First-principles data

compound; symmetry; case; theory; result; expt.
triclinic calcium pyrovanadate; P1̄, #2; (001) biaxial strain, ε = +2%; PBEsol; computed minimum direct band gap 2.831 eV; unstrained Ca2V2O7 (P-1): band gap 2.67 eV (powder, UV-visible absorption edge)
BeZnSe2; P-4m2; -; HSE06; computed minimum direct band gap 3.534 eV; -
orthorhombic MgHgTe₂; Pmn2₁, #31; at 3 gigapascals; HSE06; computed minimum direct band gap 1.562 eV; -
tetragonal Sr₃Sc₂O₅Se; P4/mmm, #123; -; HSE06; computed minimum direct band gap 4.249 eV; -
tetragonal Al₅P₂As₃; I4̄m2, #119; -; LDA; computed minimum direct band gap 1.449 eV; -
orthorhombic bismuth indate; Pna2₁, #33; (010) biaxial strain, ε = +1%; HSE06; computed minimum direct band gap 4.382 eV; -
NbVO5; Ama2; +3.6% biaxial strain in the (001) plane; HSE06; computed minimum direct band gap 3.376 eV; -
rhombohedral Zr₂Pt₂SnSi; R3m, #160; in the unit cell of Zr₂Pt₂GeSi; HSE06; computed minimum direct band gap 1.920 eV; -
rhombohedral Ga₃AlBP₅; R3m, #160; -2.25% axial strain in the [112̄0] direction; HSE06; "computed minimum direct band gap 1.473 eV; total energy per atom referenced to zero strain 4.586 meV atom⁻¹; σ (uniaxial, tension positive) -3.535 GPa"; -
Al3BN3P; P3m1; -; PBEsol+D3; computed minimum direct band gap 1.565 eV; -
LiLa2AuO2Te2; P-4m2; -; HSE06; "computed minimum direct band gap 2.204 eV; hole effective mass (harmonic mean over directions) 0.416 mₑ"; -
tetragonal In₄PAsSb₂; I4̄, #82; -; M06-SX; computed minimum direct band gap 0.559 eV; -
monoclinic LiYCl₄; C2/m, #12; +2% strain along the [010] axis, no transverse cell relaxation; HSE06+D3; "computed minimum direct band gap 5.424 eV; total energy per atom referenced to zero strain 1.376 meV atom⁻¹; σ (uniaxial, tension positive) 1.022 GPa"; -
tetragonal CsIn₂ClBr₂; I4/mmm, #139; -; GW (G₀W₀@r²SCAN); computed minimum direct band gap 3.525 eV; -
monoclinic BaCaB₂O₅; C2, #5; -; PBEsol; computed minimum direct band gap 4.776 eV; -
monoclinic Rb₂ThBr₂I₄; C2/m, #12; -; HSE06; computed minimum direct band gap 4.093 eV; -
orthorhombic CaSn₂Se₃; Immm, #71; [001], [010] shear strain component = +2.25%; DD-RSH-CAM; computed minimum direct band gap 0.840 eV; -
rhombohedral Y₂Sc₃In₂N₇; R3m, #160; (0001) biaxial strain, ε = -4.5%; HSE06; "computed minimum direct band gap 1.858 eV; total energy per atom referenced to zero strain 78.13 meV atom⁻¹; avg. in-plane stress (+ = tension) -23.77 GPa"; -
CsInCl2; R-3m; on the lattice of CsInBr2; HSE06; computed minimum direct band gap 4.197 eV; -
orthorhombic boron nitride; Fmm2, #42; [001], [100] shear strain component = +2.25%; r²SCAN+rVV10; computed minimum direct band gap 5.131 eV; BN (hexagonal (layered), P63/mmc): smallest direct gap 6.42 eV (film, 300 K, photocurrent excitation spectroscopy)
tetragonal In₂Ga₂AlSb₅; I4̄m2, #119; -; r2SCAN; computed minimum direct band gap 0.408 eV; -
rhombohedral Zn₅S₄Se; R3m, #160; -; revPBE0; computed minimum direct band gap 3.366 eV; -
MgCaZn3O5; Imm2; -; LDA; computed minimum direct band gap 1.514 eV; -
monoclinic Cs₂HOCl; P2₁/m, #11; in the unit cell of Rb₂HOCl; B1WC; computed minimum direct band gap 5.621 eV; -